Computed values

Formula & Space group & System & Functional & Remark & Result & measured \\
\hline
MgScGaS$_{4}$ & Imma, #74 & in the MgScInS$_{4}$ lattice & r²SCAN & - & nearest-neighbor distance averaged over all atoms 2.442 Å; average of the 4 shortest interatomic distances from the Ga site 2.375 Å & - \\
TiV2C2 & R-3m & - & optB86b-vdW & - & enthalpy of formation -0.70 eV per atom & - \\
InAl$_{2}$P$_{2}$As & Imm2, #44 & - & SCAN+rVV10 & doubtful & reciprocal of the direction-averaged inverse hole effective mass 0.523 mₑ & - \\
Ti$_{2}$NbSn & Ama2, #40 & - & HSE06 & doubtful: it includes the strain energy of another functional's geometry & enthalpy of formation -0.29 eV per atom & - \\
Ti2Ta & Cmcm & - & r²SCAN & - & mean atomic volume 17.6 Å³/atom & - \\
BaAuGaSn$_{2}$ & I4mm, #107 & - & r²SCAN & - & phonon-limited in-plane resistivity ρ$_{ab}$ at 300 K 16.12 micro-ohm cm; c-axis ρ$_{e}$-ph at 300 K 38.20 micro-ohm cm; λ$_{e}$-ph 0.431; electron mean free path at 300 K 9.455 nm & - \\
CeAu2Al & Fm-3m & on the lattice of CeAu2In & PBEsol+SOC & - & net magnetization 0.13 μB per atom & - \\
ordered Pb$_{2}$Te$_{2}$Se$_{0.5}$S$_{0.5}$ & P2/m, #10 & - & rVV10 & - & D(E) averaged from about 0.2 eV below to about 0.2 eV above E$_{F}$ 0.733 states/eV per atom & - \\
GeMoTe3 & R-3 & - & r2SCAN+rVV10 & - & mean atomic volume 29.2 Å³/atom & - \\
YRh$_{3}$P & I4mm, #107 & - & PET-OMAD-S (machine-learned potential) & - & bulk modulus B$_{0}$ 175 GPa & - \\
PbGe$_{4}$SSe$_{4}$ & R3m, #160 & - & LDA & doubtful: the gap is so narrow that the bands may be inverted & reciprocal of the direction-averaged inverse hole effective mass 0.191 mₑ & - \\
Si3H12GaN & R3m & - & HSE06+D3 & - & mean atomic volume 12.4 Å³/atom & - \\
ordered Mg$_{1.5}$Zn$_{0.5}$SiO$_{4}$ & Cm, #8 & uniaxial strain ε = +1% along [001] & MACE-MPA-0 (machine-learned potential) & - & wavenumber of the lowest-lying optical phonon at the Brillouin zone centre (negative if imaginary) 70.91 1/cm & - \\
TlAlPAs & P-4m2, #115 & - & PBEsol & without LO-TO splitting & highest-frequency Γ mode without LO–TO splitting 394 1/cm & - \\
Cs$_{2}$NaIrCl$_{6}$ & P-3m1, #164 & - & PBEsol & - & wavenumber of the lowest-lying optical phonon at the Brillouin zone centre (negative if imaginary) 46.23 1/cm; direction-averaged optical dielectric constant 2.953; directionally averaged long-wavelength refractive index 1.718; optical birefringence (extraordinary minus ordinary) -0.059 & - \\
AgPS & Pnma, #62 & - & HSE06 & - & mean atomic volume 21.0 Å³/atom & - \\
PtPd & P-6m2, #187 & - & r²SCAN & - & D(E) averaged from about 0.2 eV below to about 0.2 eV above E$_{F}$ 1.850 states/eV per atom; Fermi-surface average of v$_{F}$ 3.041 10⁵ m/s; free-carrier plasma energy averaged over all directions 6.642 eV; Drude ħω_p (ab-plane component) 7.455 eV; intraband plasma energy for polarisation parallel to the c axis 4.605 eV; direction-averaged ρλ 5.098 10⁻¹⁶ Ω m² & - \\
TiSn2 & I4/mmm & - & PBEsol & - & theoretical energy gap 0.00 eV & - \\
SnPbCd2SeTe3 & Pm & - & LDA & doubtful: it includes the strain energy of another functional's geometry & Pb$_{2}$Cd$_{2}$SeTe$_{3}$–Sn$_{2}$Cd$_{2}$SeTe$_{3}$ mixing energy (Pm endmembers as reference) -1.946 meV atom⁻¹ & - \\
cadmium selenide & P4$_{2}$/mnm, #136 & - & vdW-DF3-opt2 & - & mean atomic volume 30.0 Å³/atom & CdSe (P63mc): volume = 28.05 Å³/atom (diffraction) \\
ZrAgGa & P-6m2, #187 & in the ZrAgAl lattice & PBEsol & - & basal-plane resistivity scaling figure of merit (ρ$_{0λ}$) 20.67 10⁻¹⁶ Ω m²; ρ$_{0λ}$ along c 7.638 10⁻¹⁶ Ω m² & - \\
GaBNP & P3m1, #156 & - & MN12-SX & - & theoretical minimum vertical band gap 1.260 eV & - \\
In$_{4}$Al$_{2}$NSb$_{2}$As$_{3}$ & Pm, #6 & - & HSE06 & - & mean atomic volume 26.0 Å³/atom & - \\
Hf$_{2}$GaBi$_{3}$ & P-4m2, #115 & - & r2SCAN+rVV10 & - & enthalpy of formation -0.23 eV per atom & - \\
V4C3 & Cmmm & - & GFN1-xTB (tight binding) & without LO-TO splitting & highest-frequency Γ mode without LO–TO splitting 534 1/cm & - \\
CuAsN$_{2}$ & I-42d, #122 & in the CuPN$_{2}$ lattice & GW (G₀W₀@HSE06) & - & theoretical energy gap 2.32 eV & - \\
NbNiAs & P-62m, #189 & - & MS2 & - & D(E) averaged from about 0.2 eV below to about 0.2 eV above E$_{F}$ 0.568 states/eV per atom & - \\
Mg2PbS3 & P-3m1 & - & PBEsol & - & directionally averaged long-wavelength refractive index 2.812 & - \\
Na$_{4}$OCl$_{2}$ & I4/mmm, #139 & - & PBEsol & - & stiffness matrix element C33 60.43 GPa; stiffness matrix element C44 13.50 GPa; Voigt-Reuss-Hill Poisson ratio ν$_{VRH}$ 0.259; isotropic aggregate V$_{P}$ 4.933 km/s; polycrystalline transverse sound velocity 2.813 km/s; Θ$_{D}$ (elastic) 344.1 K & - \\
As2CuO4 & P4/ncc & - & r²SCAN & not the ground state & enthalpy of formation -1.06 eV per atom & - \\
YCuBC & P4/nmm, #129 & - & vdW-DF-cx & - & D(E) averaged from about 0.2 eV below to about 0.2 eV above E$_{F}$ 0.269 states/eV per atom & - \\
IrCuAl$_{2}$ & Cmme, #67 & - & HSE06 & - & mean atomic volume 13.3 Å³/atom & - \\